Computed values

compound, symmetry, case, theory, result, observed
monoclinic ordered Ga0.75Al0.25As, No. 6, -, DFT-PBEsol, lattice parameter a 6.913 Å; cell length b 3.999 Å; unit-cell edge length c 13.16 Å; volumetric mass density 4.893 g/cc; average nearest-neighbor distance 2.450 Å; β (conventional cell) 90.00 degrees, -
monoclinic ordered Cd0.75Hg0.25Te, No. 8, -, DFT-PBEsol, lattice parameter a 17.04 Å; cell length b 4.606 Å; unit-cell edge length c 7.948 Å; volumetric mass density 6.309 g/cc; average nearest-neighbor distance 2.816 Å; β (conventional cell) 117.8 degrees, -
monoclinic ordered NiGe0.5Si0.5, No. 11, "silicon-site indium (InSi), 1 out of 8", DFT-PBEsol, lattice parameter a 5.302 Å; cell length b 3.359 Å; unit-cell edge length c 5.725 Å; average nearest-neighbor distance at the 6-coordinate dopant site 2.519 Å; change in average atomic volume 2.267 %, -
orthorhombic Cu2CoTi, No. 47, -, DFT-PBE, lattice parameter a 2.592 Å; cell length b 3.940 Å; unit-cell edge length c 4.898 Å; volumetric mass density 7.762 g/cc; average nearest-neighbor distance 2.403 Å; closest atom–atom distance 2.357 Å, -
triclinic ordered In0.5Ga0.5As, No. 1, "indium-site cadmium (CdIn) (site 2 of 3), 1 out of 6", DFT-PBEsol, lattice parameter a 4.134 Å; cell length b 7.181 Å; unit-cell edge length c 11.06 Å; average nearest-neighbor distance at the 4-coordinate dopant site 2.589 Å; change in average atomic volume -0.626 %, -
NbWSSe3, P3m1, "As substituting for S, 1 in 4", PBE+D3(BJ), lattice parameter a 3.327 Å; unit-cell edge length c 12.41 Å; average nearest-neighbor distance at the 3-coordinate dopant site 2.553 Å; change in average atomic volume 0.004 %, -
tetragonal NbSiAs, No. 129, -, DFT-PBEsol, lattice parameter a 3.476 Å; unit-cell edge length c 7.877 Å, "a = 3.491, c = 7.899 Å (diffraction)"
W2MoN3, P3m1, "Zr substituting for W (site 1 of 4), 25% Zr", DFT-PBE, lattice parameter a 3.043 Å; unit-cell edge length c 18.60 Å; average nearest-neighbor distance at the 4-coordinate dopant site 2.104 Å; change in average atomic volume 4.897 %, -
In2SbBi, -, "bismuth-site germanium (GeBi) (site 2 of 3) in a sheet, 1 out of 6", DFT-PBEsol, lattice parameter a 4.742 Å; height difference Δz between the highest and lowest atoms 13.43 Å; average nearest-neighbor distance at the 4-coordinate dopant site 2.898 Å; relative change in area per atom -1.196 %, -
rhombohedral AlScLa2O6, No. 148, -, DFT-PBE, lattice parameter a 5.615 Å; unit-cell edge length c 13.53 Å; volumetric mass density 6.009 g/cc; average nearest-neighbor distance 2.046 Å; closest atom–atom distance 1.933 Å, -
Sn2SSeTe2, P3m1, "Sb substituting for Te (site 2 of 2), 1 in 8", PBE+D3(BJ), lattice parameter a 3.955 Å; unit-cell edge length c 12.21 Å; average nearest-neighbor distance at the 3-coordinate dopant site 2.693 Å; change in average atomic volume 0.959 %, -
K2BiNbO6, Fm-3m, -, DFT-PBE, lattice parameter a 8.248 Å, -
antifluorite Li2Te, -, "tellurium-site arsenic (AsTe), with 25% arsenic", DFT-PBEsol, lattice parameter a 6.329 Å; average nearest-neighbor distance at the 8-coordinate dopant site 2.631 Å; change in average atomic volume -5.416 %, -
hexagonal ordered FeSe0.5Te0.5, No. 187, "selenium-site chlorine (ClSe), 1 out of 8", DFT-PBE, lattice parameter a 4.013 Å; unit-cell edge length c 5.063 Å; average nearest-neighbor distance at the 6-coordinate dopant site 2.674 Å; change in average atomic volume 0.866 %, -
rhombohedral ordered In0.5Ga0.5P0.5As0.5, No. 160, biaxially strained by +1.5% in the ordered crystal's own (0001) plane, DFT (LDA), lattice parameter a 4.095 Å; unit-cell edge length c 19.80 Å, -
orthorhombic CrOCl, No. 59, -, rev-vdW-DF2, lattice parameter a 3.188 Å; cell length b 3.852 Å; unit-cell edge length c 7.699 Å; volumetric mass density 3.634 g/cc; average nearest-neighbor distance 2.090 Å; mean interlayer distance 7.699 Å, "a = 3.179 Å (on the paper's own axes), density = 3.5 g/cm³"
KI, Immm, "Te substituting for I, under -2.25% of biaxial strain in the (110) plane, 6.25% Te", DFT-PBEsol, lattice parameter a 4.849 Å; cell length b 5.085 Å; unit-cell edge length c 6.857 Å; average nearest-neighbor distance at the 6-coordinate dopant site 3.510 Å; change in average atomic volume 0.588 %, -
tetragonal La3Si2, No. 127, -, DFT-PBE, lattice parameter a 7.935 Å; unit-cell edge length c 4.447 Å, "a = 7.87, c = 4.5 Å"
Al2AsP, P-4m2, "Ge substituting for P, 1 in 8", DFT-PBEsol, lattice parameter a 3.957 Å; unit-cell edge length c 5.585 Å; average nearest-neighbor distance at the 4-coordinate dopant site 2.447 Å; change in average atomic volume 0.981 %, -
Zr3TiN2, Amm2, -, DFT-PBE, lattice parameter a 3.243 Å; cell length b 7.679 Å; unit-cell edge length c 7.353 Å; volumetric mass density 6.341 g/cc; average nearest-neighbor distance 2.190 Å; closest atom–atom distance 2.112 Å, -
rocksalt LiH, -, "lithium-site magnesium (MgLi), 1 out of 27", DFT-PBE, lattice parameter a 4.041 Å; average nearest-neighbor distance at the 6-coordinate dopant site 1.977 Å; change in average atomic volume 1.499 %, -
Na9Sb2P, C2/m, "S substituting for Sb, 1 in 4", DFT-PBEsol, lattice parameter a 8.911 Å; cell length b 15.57 Å; unit-cell edge length c 5.102 Å; average nearest-neighbor distance at the 14-coordinate dopant site 3.422 Å; change in average atomic volume -0.549 %, -
rhombohedral KCsSBr3I3, No. 160, -, DFT-PBEsol, lattice parameter a 7.634 Å; unit-cell edge length c 18.84 Å, -
NiSi, -, "slab cut parallel to the (001) plane, ≈8-Å-thick layer", DFT-PBE, lattice parameter a 3.387 Å; cell length b 5.146 Å; average nearest-neighbor distance 2.280 Å; height difference Δz between the highest and lowest atoms 7.008 Å, -